In3W2Se7 (space group P-6)
functional: HSE06
calculated direct gap Eg^dir: 1.76 eV
calculated fundamental gap including spin–orbit effects: 1.43 eV

Cu2S (space group P43212)
functional: r2SCAN
calculated direct gap Eg^dir: 1.11 eV
experiment: Cu2S (monoclinic low chalcocite, P21/c): smallest direct gap 1.28 eV (nanostructure, film, UV-visible reflectance)